InSb by DFT (LDA) => volume per atom 33.8 Å3/atom; vs expt.: volume 34.12 Å³/atom (diffraction)
Hg2AgAlS4 in I-42m, no. 121 by DFT-PBEsol => incompressibility 66 GPa
CrVO4-type GaPO4 by DFT-r2SCAN => volume per atom 10.3 Å3/atom; vs expt.: GaPO4 (P3121): volume 12.60 Å³/atom (173 K, diffraction)
TiAuAl in Immm, no. 71 by MACE-MPA-0 (machine-learned potential) => frequency of the lowest Γ-point optical mode (negative values denote imaginary frequencies) 65.21 cm^-1
Cu3AsTe4 in I-42m, no. 121, -1% [100] uniaxial strain by PET-OMat-S (machine-learned potential) (remark: metallic, and in good metals electrons carry most of the heat; the lattice part leaves out scattering by electrons, so may be too high) => lattice thermal conductivity at room temperature, averaged over x, y and z 4.068 W/m-K, lattice thermal conductivity perpendicular to the c axis at room temperature 4.391 W/m-K, κ_ph ∥ c at room temperature 3.422 W/m-K, directionally averaged lattice thermal conductivity at room temperature without isotope scattering 4.124 W/m-K; vs expt.: unstrained Cu3AsTe4 (phase not stated): thermal conductivity 5.9 W/(m K) (300 K)
KY2NbO6 in C2/m, no. 12 by DFT-r2SCAN => frequency of the lowest Γ-point optical mode (negative values denote imaginary frequencies) 98.04 cm^-1
TiVW2 in F-43m by DFT-PBEsol => DOS within ~0.2 eV of E_F 1.280 states/eV per atom, mean magnitude of the group velocity on the Fermi surface 4.538 10⁵ m/s, G_Hill 76.11 GPa, isotropic Young's modulus in the Voigt–Reuss–Hill (VRH) scheme 205.8 GPa, elastic stiffness coefficient c11 348.1 GPa, elastic stiffness coefficient c12 172.6 GPa
Cd2ZnO3 in Cc, at 10 GPa by DFT-r2SCAN => volume per atom 11.3 Å3/atom
beta-TeO3, biaxial ε_∥ = -1.6%, (10-10) plane by DFT-PBEsol => low-frequency dielectric constant 14.4
Y3TiO in Pm-3m by PBEsol+SOC (remark: doubtful: the run may have ended in a false, metastable or unconverged electronic or spin state) => net magnetic moment μ 0.00 Bohr magnetons per atom
Ti3TaNb2W3Al3 in Imm2, no. 44, biaxial ε_∥ = +1%, (001) plane by DFT-PBEsol => frequency of the lowest Γ-point optical mode (negative values denote imaginary frequencies) 74.51 cm^-1
VPt in Pm-3m, no. 221 by DFT-r2SCAN => net magnetic moment μ 1.28 Bohr magnetons per atom
CsZnAs in P6_3/mmc, no. 194 by DFT-PBEsol => volume per atom 29.9 Å3/atom
W5Mo4 in I4/mmm, no. 139 by DFT-HSE06 => calculated band gap E_g 0.00 eV
Ba2NiLi in R3m by r2SCAN+rVV10 => volume per atom 36.2 Å3/atom
B2Ga2Al3Sb7 in R3m by PET-OMat-S (machine-learned potential) => ΔH_f 0.15 eV per atom